Simulation summary

* Bi₃SbSeTe₅ in Cm, monoclinic: r2SCAN+D4 formation energy -0.26 eV/atom
* InGaAl2Sb2As2 in Cm: TASK calculated band gap 0.99 eV
* B₂C₂Sc in I4/mcm, tetragonal: r2SCAN density of states within about 0.2 eV of the Fermi level 0.206 states/eV per atom
* Zr2Hf3TiO2 in Imm2: PBEsol+DMFT largest lasting moment of a d shell in the paramagnet 0.122 μB, largest instantaneous moment of a d shell 1.585 μB, mass enhancement of the quasiparticles 1.044
* BiSbTe₃ in P2/m, monoclinic, at 1 GPa: SCAN+rVV10 volume 32.3 Å³/atom
* ScZrLiZn in P4mm: MACE-MPA-0 (machine-learned potential) (remark: doubtful: it relaxed to a cell whose proportions differ from the given one's by over 8%) elastic constant C44 49.55 GPa, Poisson's ratio (Hill average) 0.269
* Al₉HfTa₂ in Fmmm, orthorhombic: optB88-vdW density of states within about 0.4 eV of the Fermi level 0.246 states/eV per atom
* MgZn3STe3 in R3m, on the lattice of CdZn3STe3: PBEsol (remark: doubtful) static dielectric constant 10.7
* AlAs₂Ga₂InSb₂ in Cm, monoclinic, -1% uniaxial strain along [001]: r2SCAN energy relative to the unstrained cell 0.788 meV/atom, uniaxial stress, positive in tension -0.926 GPa
* Mg4Zn3In in P4/mmm: PBEsol volume 18.6 Å³/atom
* Hf₃InTi₂ in Cmmm, orthorhombic: r2SCAN+rVV10 volume 20.1 Å³/atom
* Ge₇SiSn₄ in P3m1, trigonal, -3% biaxial strain in the (0001) plane: PBEsol (remark: without LO-TO splitting) highest zone-center phonon frequency 362 cm-1
* As₄NbTa in Cm, monoclinic, +3% uniaxial strain along [001]: GAM energy relative to the unstrained cell 9.885 meV/atom, uniaxial stress, positive in tension 6.077 GPa
* AsCsSr in P4/nmm, tetragonal: BEEF-vdW (remark: without LO-TO splitting) highest zone-center phonon frequency 142 cm-1
* Mn₂Ta in I4/mmm, tetragonal: HSE12+SOC (remark: without LO-TO splitting) highest zone-center phonon frequency 366 cm-1
* Al₂As₆GaIn₃ in P4̄m2, tetragonal: PET-OMAD-S+D3(BJ) (machine-learned potential) bulk modulus 64 GPa
* CsRbSn2O3 in C2: r2SCAN static dielectric constant 8.4
* zirconium titanate (ZrTiO₄) in C2, monoclinic, +3% biaxial strain in the (001) plane, other dimensions held: GW (G0W0@PBE) calculated band gap 4.66 eV; vs measured: unstrained ZrTiO4 (alloy, Pbcn): band gap 3.65 eV (diffuse reflectance at room temperature)
* Sc2HfN in Immm, +1.2% biaxial strain in the (001) plane: r2SCAN+SOC density of states within about 0.2 eV of the Fermi level 0.729 states/eV per atom, mean Fermi velocity 2.722 10⁵ m/s
* YAsTe in P4/nmm, at 4.5 GPa: PBEsol lattice constant a 3.956 Å, lattice constant c 8.741 Å, density 7.074 g/cm³, mean distance to the nearest neighbour 2.923 Å, shortest distance from As to its first shell of neighbours 2.797 Å, longest distance from As to its first shell of neighbours 2.971 Å
* Cu2AlGaI8 in C2: PET-MAD-S 1.6 (machine-learned potential) bulk modulus 11 GPa
* Mn₄ScZr in F4̄3m, cubic: AM05 volume 13.5 Å³/atom
* HfZr3O in Pm-3m: HISS density of states within about 0.2 eV of the Fermi level 0.534 states/eV per atom
* Ni₂PdPtV₂ in Pmm2, orthorhombic, -1% biaxial strain in the (100) plane: LDA density of states within about 0.2 eV of the Fermi level 0.859 states/eV per atom
* GeSi₂ in I4₁/amd, tetragonal, -2% uniaxial strain along [100]: PBEsol (remark: doubtful: two programs disagree under PBEsol) lattice thermal conductivity along the c axis at 300 K 44.12 W/(m K)
* Ba₃O₇Ti₂ in Fmm2, orthorhombic, at 2.5 GPa: HSE06 calculated band gap 3.55 eV
* Al₂B₂GaN₅ in I4̄m2, tetragonal: PBEsol (remark: doubtful) hole mass (harmonic mean over directions) 0.705 m_e
* HfPbSi2O8 in I-4m2: HSE06 volume 11.1 Å³/atom
* Hf₃N₄Sc₂ in P3̄m1, trigonal: PBEsol formation energy -1.83 eV/atom
* TiRhAs in F-43m: MACE-MPA-0 (machine-learned potential) (remark: without LO-TO splitting) highest zone-center phonon frequency 206 cm-1
* Al₄Ba₂Ga₃InLa₂ in I4mm, tetragonal: PBEsol+D3 calculated band gap 0.00 eV
* TlBiSe2 in R3m: PET-OMat-S (machine-learned potential) (remark: without LO-TO splitting) highest zone-center phonon frequency 149 cm-1